| crystal | symmetry | system | theory | remark | result | experiment |
|---|---|---|---|---|---|---|
| ScLaY$_2$Si$_4$O$_{14}$ | C2 | - | LDA | - | volume 12.6 Å³ per atom | - |
| calcite-type scandium borate | R-3c | Sn dopant on a Sc site, 25% Sn | r²SCAN | - | calculated widest gap near the Fermi level 2.568 eV; calculated gap between filled and empty levels 0.240 eV | - |
| SnSiGe$_2$ | Cm | - | GGA-PBE | - | volume 25.8 Å³ per atom | - |
| ZrHf$_3$CN(010) surface | Amm2 | 7.5 Å film | GGA-PBE | - | density of states within about 0.2 eV of the Fermi level 0.832 states/eV per atom | - |
| alpha-tin monoxide | P4/nmm | 2D form, 1 layer | WC | - | electron affinity 2.33 eV | SnO (P4/nmm): electron affinity 3.8 eV (printed film about 4 nm thick, UPS) |
| AlInSc$_2$N$_4$ | Pmmm | - | r²SCAN | - | mean electron effective mass 0.32 electron masses | - |
| 3R-MoS2 | R3m | sheet, 2 layers | HSE06@PBE | doubtful | electron affinity 3.77 eV | MoS2 (P63/mmc): electron affinity 4 eV |
| CuIn4 | Ccce | - | PET-OMAD-S (machine-learned potential) | - | volume 22.5 Å³ per atom | - |
| cobalt triantimonide (CoSb$_3$) | Im-3 | neutral vacant Co site, 32-atom cell | r²SCAN | - | mean outward shift of the defect site's first shell of neighbours -0.014 Å; largest shift of a host atom 0.041 Å | - |
| Al$_2$NiCo(100) surface | I4/mmm | 10.1 Å film | EAM (force field) | - | surface energy 2.37 J/m² | - |
| L10 NiCu | P4/mmm | (110) surface, 10.3 Å film | LDA | - | surface energy 2.53 J/m² | - |
| FeLaSi(100) surface | P4/nmm | 4.0 Å film | r²SCAN+rVV10 | - | work function 2.88 eV | FeLaSi (P4/nmm): work function 3.2 eV (powder) |
| beta1-NiZn | P4/mmm | (110) surface, 3.8 Å film | r²SCAN | - | density of states within about 0.2 eV of the Fermi level 0.512 states/eV per atom | - |
| Ti$_3$ZrO$_8$ | P2/m | neutral vacant O site (site 2 of 4), 48-atom cell, from the pure elements | optB86b-vdW | doubtful: it includes the strain energy of another functional's geometry | formation energy 5.25 eV | - |
| BiSbTe$_3$ | R3m | 2D form, 3 layers | HSE06@PBE | - | calculated smallest direct gap 0.556 eV | - |
| Ga2Te2S | Cc | - | r²SCAN+rVV10 | - | bulk modulus 32 GPa | - |
| BaSrFe4P3Br3 | Amm2, #38 | - | PET-OMat-S (machine-learned potential) | - | formation energy -0.63 eV per atom | - |
| Sn$_2$CuAu | P-6m2 | - | GGA-PBEsol | - | lowest optical phonon at the zone centre (negative if imaginary) 49.15 cm⁻¹ | - |
| NbTaLi$_2$S$_6$ | Pmc2$_1$ | - | GGA-PBE | - | lattice constant a 3.471 Å; lattice constant b 15.36 Å; lattice constant c 7.853 Å | - |
| Al$_2$In$_6$N$_7$As | Cm | Pb dopant on an In site (site 5 of 6), 1 in 12 | GGA-PBE | - | density of states within about 0.4 eV of the Fermi level 0.118 states/eV per atom | - |
| GaInSSe | Cm | Cl dopant on a S site, 1 in 9 | rSCAN | doubtful: it includes the strain energy of another functional's geometry | substitution energy 0.94 eV | - |
| L11 PtPd | R-3m | neutral Pd-on-Pt antisite, 32-atom cell, Pd-rich | r²SCAN | doubtful: it includes the strain energy of another functional's geometry | formation energy 0.00 eV | - |
| LiFe6SiGe3 | R3m | - | PET-OMat-S (machine-learned potential) | - | formation energy -0.20 eV per atom | - |
| Sn$_2$Pb$_3$S$_5$ | C2/m | neutral S self-interstitial, 30-atom cell, from the pure elements | rSCAN | doubtful: it includes the strain energy of another functional's geometry | formation energy 1.02 eV | - |
| CrCS | Pmn2$_1$ | - | GGA-PBE | doubtful: it includes the strain energy of another functional's geometry | formation energy 0.28 eV per atom | - |
| HfTaN2 | P-6m2 | neutral Hf vacancy, 36-atom cell, from the pure elements | PET-MAD-S 1.6 (machine-learned potential) | - | formation energy 1.81 eV | - |
| TlGaSSe | P-6m2 | Pb substituting for Ga, 5.56% Pb | rVV10 | - | lattice constant a 3.962 Å; lattice constant c 16.17 Å; mean distance from the doped site to its 4 nearest neighbours 3.034 Å; change in volume per atom 1.178 % | - |
| MgZn4SSe4 | Cm | As substituting for Se (site 3 of 4), 1 in 12 | GGA-PBE | doubtful | net spin moment of the cell 0.998 μB | - |
| FeTaSc(110) surface | Fmmm | 6.8 Å film | GGA-PBEsol | doubtful | mean distance to the nearest neighbour 2.500 Å; distance between the film's outermost nuclei 6.263 Å; shortest distance between two atoms 2.421 Å | - |
| Nb$_2$Ta$_2$C$_3$N | P3m1 | - | GGA-PBEsol | - | volume 10.8 Å³ per atom | - |
| CoFeCrScO$_6$ | R3 | - | GGA-PBEsol | - | density 5.266 g/cm³; mean distance to the nearest neighbour 1.938 Å; lattice constant a 5.030 Å; lattice constant c 13.29 Å; mean distance from Cr to its 6 nearest neighbours 1.967 Å; mean distance from Sc to its 6 nearest neighbours 2.105 Å | - |
| Al$_6$ZnPd | Pmmm | - | GGA-PBEsol | - | lattice constant a 2.860 Å; lattice constant b 5.596 Å; lattice constant c 7.703 Å | - |